Simulation summary

Calculations on tetragonal LaRhP [I41md] (-2.4% axial strain along [110] at fixed cross-section) with r2SCAN+rVV10 yield an electronic DOS in a window of about ±0.2 eV centered on the Fermi energy of 0.498 states/eV per atom, a ΔE vs. the undeformed cell of 6.849 meV atom⁻¹ and a uniaxial tensile stress (negative in compression) of -4.687 GPa.
Calculations on monoclinic CoPt3 [C2/m] (+2.4% (001) biaxial strain) with PBEsol+SOC yield an electronic DOS in a window of about ±0.2 eV centered on the Fermi energy of 1.279 states/eV per atom, a largest atomic spin magnetic moment of 2.010 μ_B and a maximum on-site orbital magnetic moment (absolute value) of 0.073 μ_B. In experiments on unstrained CoPt3 (Pm-3m), the ordered moment is 1.64 μB (for Co, polarized neutron diffraction).
With TPSS, we obtain for CaPtSiN [P4/nmm] an electronic DOS in a window of about ±0.2 eV centered on the Fermi energy of 0.191 states/eV per atom.
With PBEsol, we obtain for tetragonal Fe2NiRu5 [I4/mmm] an electronic DOS in a window of about ±0.2 eV centered on the Fermi energy of 1.227 states/eV per atom, a Voigt–Reuss–Hill shear modulus of 174.1 GPa, an E_VRH of 441.9 GPa, an elastic constant C11 of 488.6 GPa, an elastic constant C12 of 241.8 GPa and an elastic constant C13 of 233.9 GPa.
With HSE06, we obtain for hexagonal Ni6GeSi2 [P-6] an electronic DOS in a window of about ±0.2 eV centered on the Fermi energy of 0.222 states/eV per atom.
With WC, we obtain for hexagonal ZrTaAlC [P-6m2] an electronic DOS in a window of about ±0.2 eV centered on the Fermi energy of 0.379 states/eV per atom.
Calculations on Mn6N [P-31m] (+0.8% biaxial strain in the (0001) plane) with PBEsol yield an electronic DOS in a window of about ±0.2 eV centered on the Fermi energy of 1.065 states/eV per atom, a ΔE vs. the undeformed cell of 2.125 meV atom⁻¹ and an average in-plane stress (σ_xx + σ_yy)/2 (tensile > 0) of 4.238 GPa.
With WC, we obtain for rhombohedral Ga4BSb5 [R3m] an electronic DOS in a window of about ±0.2 eV centered on the Fermi energy of 0.037 states/eV per atom.